Computed values

Q: What does rev-vdW-DF2 give for GeNbCSn in No. 160?
A: The density of electronic states g(E) within roughly 0.2 eV on either side of the Fermi level is 0.471 states/eV per atom and the average v_F is 6.317 10⁵ m/s.

Task: estimate the DFT (LDA) result for Ti₃Sn in No. 63.
Answer: density of electronic states g(E) within roughly 0.2 eV on either side of the Fermi level 0.918 states/eV per atom

Task: estimate the DFT (r2SCAN) result for Pt₅NiSi₃ in No. 38 (-3% equibiaxial strain in (001)).
Answer: density of electronic states g(E) within roughly 0.2 eV on either side of the Fermi level 0.207 states/eV per atom

Task: estimate the DFT-PBEsol result for CuS in No. 131.
Answer: density of electronic states g(E) within roughly 0.2 eV on either side of the Fermi level 0.381 states/eV per atom and average v_F 6.397 10⁵ m/s

Q: What does LDA (VWN) give for WVS2Se2 in P-6m2?
A: The density of electronic states g(E) within roughly 0.2 eV on either side of the Fermi level is 0.422 states/eV per atom, the spin polarization near the Fermi level is -3.50 % and the maximum atom-resolved spin moment is 0.471 Bohr magnetons.

Q: What does DFT-PBEsol give for FeCoCu in No. 156 (keeping the FeCoPt lattice) (remark: doubtful)?
A: The density of electronic states g(E) within roughly 0.2 eV on either side of the Fermi level is 1.202 states/eV per atom, the spin polarization near the Fermi level is -69.93 % and the maximum atom-resolved spin moment is 2.585 Bohr magnetons.

Task: estimate the DFT (r2SCAN) result for NiPdGe₂ in No. 31 (-4.5% equibiaxial strain in (001)).
Answer: density of electronic states g(E) within roughly 0.2 eV on either side of the Fermi level 0.381 states/eV per atom, strain-induced change in total energy 42.96 meV per atom and average in-plane normal stress (+ tensile, − compressive) -9.829 GPa

Task: estimate the r2SCAN+D4 result for simple cubic Sb (remark: doubtful).
Answer: density of electronic states g(E) within roughly 0.2 eV on either side of the Fermi level 0.447 states/eV per atom

Q: What does rev-vdW-DF2 give for VReSTe₃ in No. 156 (at a pressure of 2 GPa)?
A: The density of electronic states g(E) within roughly 0.2 eV on either side of the Fermi level is 0.933 states/eV per atom.

Task: estimate the DFT-PBE result for TaNbRu₂ in No. 123 ((100)-plane biaxial strain: +3%, cell clamped out of plane).
Answer: density of electronic states g(E) within roughly 0.2 eV on either side of the Fermi level 0.877 states/eV per atom

Task: estimate the DFT (r2SCAN) result for PdNiSi2 in Pmc21.
Answer: density of electronic states g(E) within roughly 0.2 eV on either side of the Fermi level 0.262 states/eV per atom

Q: What does DFT-PBEsol give for CaY₂CrO₆ in No. 148 (-2% equibiaxial strain in (0001))?
A: The density of electronic states g(E) within roughly 0.2 eV on either side of the Fermi level is 0.559 states/eV per atom, the spin polarization near the Fermi level is 100 %, the maximum atom-resolved spin moment is 1.848 Bohr magnetons, the strain-induced change in total energy is 11.65 meV per atom and the average in-plane normal stress (+ tensile, − compressive) is -7.439 GPa.

Q: What does PW91 give for MnFe₃ in No. 123?
A: The density of electronic states g(E) within roughly 0.2 eV on either side of the Fermi level is 0.996 states/eV per atom, the average v_F is 2.541 10⁵ m/s, the spin polarization near the Fermi level is 39.82 % and the maximum atom-resolved spin moment is 2.272 Bohr magnetons.

Task: estimate the DFT-PBEsol result for PtPdNi₂Ge₄ in No. 6 (+2.25% equibiaxial strain in (001)).
Answer: density of electronic states g(E) within roughly 0.2 eV on either side of the Fermi level 0.284 states/eV per atom, strain-induced change in total energy 8.741 meV per atom and average in-plane normal stress (+ tensile, − compressive) 4.231 GPa

Task: estimate the DFT-PBE result for La₂Co₃ in No. 64.
Answer: density of electronic states g(E) within roughly 0.2 eV on either side of the Fermi level 0.954 states/eV per atom, spin polarization near the Fermi level -27.07 % and maximum atom-resolved spin moment 0.914 Bohr magnetons
When it is measured, the ordered moment is 0.35 μB (powder, for Co, neutron diffraction).

Q: What does DFT-PBE give for Heusler LiAg₂In in No. 225?
A: The density of electronic states g(E) within roughly 0.2 eV on either side of the Fermi level is 0.270 states/eV per atom and the average v_F is 12.66 10⁵ m/s.